Simulation summary

HSE06+D3(BJ) predicts that AgScO2 in P3m1 has a computed band gap of 1.95 eV. Experimentally, AgScO2 (R-3m) has an optical gap of 3.8 eV (powder, diffuse reflectance).